| Crystal | Symmetry | Case | Method | Remark | Result | measured |
|---|---|---|---|---|---|---|
| RbPO$_3$(100) | No. 14 | thickness t = 11.9 Å | PBEsol | - | ionization energy 6.27 eV | - |
| Zn$_2$BiVO$_6$ | No. 2 | Cd-on-Bi substitution, sublattice concentration 1/4 | HISS | doubtful | calculated widest gap near the Fermi level 3.029 eV | undoped Zn2BiVO6 (P-1): band gap = 2.4 eV (powder, diffuse reflectance) |
| Ga2Al4As3Sb3 | Pm | - | r2SCAN | - | lattice constant a 7.252 Å; lattice constant b 4.186 Å; lattice constant c 10.27 Å | - |
| InGaSTe | No. 187 | As-on-Te substitution, sublattice concentration 1/8 | TM | doubtful | net spin moment of the cell 0.171 μB; largest spin moment on one atom 0.030 μB | - |
| Hf2CoSb | P21/m | - | PET-OMat-S (machine-learned potential) | - | volume 19.5 Å³/atom | - |
| Co5NiS8 | I-4m2 | neutral Ni-on-S antisite (next to 3 Co and 1 Ni), 28-atom cell, from the pure elements | SevenNet-0 (machine-learned potential) | - | defect formation energy 1.99 eV | - |
| LaPdGa | P-6m2 | Pt substituting for Pd, 16.7% Pt | r2SCAN | - | lattice constant a 4.469 Å; lattice constant c 3.987 Å; mean distance from the doped site to its 3 nearest neighbours 2.581 Å; change in volume per atom -0.108 % | - |
| TlAu3O6 | C2/m | - | r2SCAN+D3(BJ) | - | calculated widest gap near the Fermi level 1.312 eV; calculated gap between filled and empty levels 1.312 eV | - |
| CdHgTe$_2$ | No. 6 | - | PBEsol | - | calculated gap between filled and empty levels 0.000 eV | - |
| LuBiO$_4$ | No. 15 | - | r2SCAN | - | volume 12.7 Å³/atom | - |
| V$_2$WMo$_2$ | No. 166 | - | HSE06 | - | density of states within about 0.2 eV of the Fermi level 0.457 states/eV per atom | - |
| ScRh$_4$ | No. 87 | - | r2SCAN | - | density of states within about 0.2 eV of the Fermi level 0.970 states/eV per atom | - |
| RuAgCu$_2$ | No. 156 | - | r2SCAN | - | density of states within about 0.2 eV of the Fermi level 0.588 states/eV per atom; mean Fermi velocity 5.430 10⁵ m/s; spin polarisation near the Fermi level -16.70 %; largest spin moment on one atom 1.101 μB | - |
| PbF$_3$ | - | thin film exposing the (001) face, slab thickness of about 9 Å | PBEsol | - | ionization energy 8.32 eV | - |
| Cr$_2$Pd$_6$Ni | No. 69 | - | HSE06 | not the ground state | density of states within about 0.2 eV of the Fermi level 0.433 states/eV per atom; spin polarisation near the Fermi level 22.04 %; largest spin moment on one atom 3.287 μB | - |
| Ba$_2$Bi$_2$O$_2$Te$_3$ | No. 12 | neutral missing Ba atom, 27-atom supercell, elemental reference states | rev-vdW-DF2 | doubtful: it includes the strain energy of another functional's geometry | defect formation energy 6.72 eV | - |
| VRuCoGa | No. 99 | - | PET-OMat-S (machine-learned potential) | - | bulk modulus 196 GPa | - |
| BaIrO$_3$ | No. 15 | La-on-Ba substitution (10-fold site), sublattice concentration 1/6 | r2SCAN | doubtful | substitution energy -1.83 eV | - |
| SrCaCu$_2$P$_2$ | No. 164 | - | PBEsol | - | volume 18.9 Å³/atom | - |
| Ge$_2$SSe | No. 156 | Cl-on-S substitution (site 1 of 3), sublattice concentration 1/12 | HSE06 | - | calculated widest gap near the Fermi level 0.375 eV; calculated gap between filled and empty levels 0.000 eV | undoped Ge2SSe (alloy, Pnma): band gap = 1.28 eV (optical absorption) |
| Y$_5$RuAg$_4$ | - | thin film exposing the (101) face, around 10 Å in thickness, indices relative to the ordered structure's axes, outermost Ag exchanged for Au | r2SCAN | - | density of states within about 0.2 eV of the Fermi level 0.780 states/eV per atom | - |
| Ga$_6$AlAs$_7$ | No. 146 | neutral missing As atom (site 1 of 3), 42-atom supercell, elemental reference states | MACE-MPA-0 (machine-learned potential) | - | defect formation energy 2.72 eV | - |
| CrMoCN | No. 164 | - | PET-OMat-S (machine-learned potential) | - | energy of formation -0.30 eV/atom | - |
| LaAuAs(11-20) | No. 156 | thickness t = 11.0 Å | PBEsol | - | work function 4.13 eV | - |
| MnFe$_2$Pt(100) | No. 139 | thickness t = 3.6 Å | HSE12s | not the ground state | net moment 2.93 μB/atom | - |
| Pb$_7$S$_5$Se$_2$(100) | No. 2 | thickness t = 8.2 Å | HISS | - | calculated smallest direct gap 1.937 eV | - |
| BaSrCaFeO$_6$ | No. 216 | - | LDA | - | density of states within about 0.4 eV of the Fermi level 0.581 states/eV per atom; spin polarisation near the Fermi level -26.87 %; largest spin moment on one atom 2.192 μB | - |
| HfIrCuAl | F-43m | (110) surface, 6.6 Å film | HSE06 | - | work function 4.09 eV | - |
| Cu$_2$SnTe$_3$ | No. 8 | S-on-Te substitution (next to 3 Cu and 1 Sn), sublattice concentration 1/15 | HSE06 | - | substitution energy -0.20 eV | - |
| Y$_3$ScIr$_4$ | No. 123 | neutral Ir on the Sc site, 32-atom supercell | HSE06 | - | density of states within about 0.4 eV of the Fermi level 0.346 states/eV per atom | - |
| Zr$_2$NiPt | No. 26 | - | PBEsol | - | bulk modulus 164 GPa | - |
| zinc-blende GaSb | F-43m | Ir substituting for Ga, 1 in 16 | r2SCAN+D3(BJ) | doubtful | substitution energy 1.97 eV | - |